Calculated properties

Calculations on SrSnO2 (strontium tin oxide) (Pmmn) with SevenNet-0 (machine-learned potential) (remark: without LO-TO splitting) yield a highest Γ-point phonon frequency of 616 1/cm.

With PBEsol, we obtain for anti-ReO3 Cu3N ((001) biaxial strain, ε = +0.75%) (remark: without LO-TO splitting) a highest Γ-point phonon frequency of 687 1/cm. When Cu3N (cubic anti-ReO3, Pm-3m) is measured, the highest zone-centre phonon is 629.1 cm⁻¹ (film, FTIR reflectivity and transmissivity).

Calculations on CaBi2ZrO6 (calcium bismuth zirconium oxide) (R-3) with optB88-vdW yield an E_form of -2.50 eV atom⁻¹.

With r²SCAN+SOC, we obtain for the Lu-Cu-In compound LuCu4In (F-43m) ((001) biaxial strain, ε = +1.2%) a density of states N(E) averaged over approximately EF ± 0.2 eV of 0.104 states/eV per atom, an E(ε) − E(0) of 2.638 meV per atom and an average in-plane normal stress (+ tensile, − compressive) of 2.307 GPa.

Calculations on rock salt GaTe with revTPSS yield a density of states N(E) averaged over approximately EF ± 0.2 eV of 0.394 states/eV per atom and an average Fermi velocity of 11.56 10⁵ m/s.

With r2SCAN, we obtain for fluorite CdF2 (remark: without LO-TO splitting) a highest Γ-point phonon frequency of 314 1/cm. In experiments on CdF2 (Fm-3m), the highest zone-centre phonon is 315 cm⁻¹ (300 K, Raman scattering).

Calculations on the Ni-Pd-Ag compound NiPdAg4 (Pmmm) (lattice fixed to that of PtPdAg4) with WC yield a density of states N(E) averaged over approximately EF ± 0.2 eV of 0.531 states/eV per atom.

With PET-OMat-S (machine-learned potential), we obtain for MgHgSn2As3P (P1) a volume of 28.3 Å^3/atom.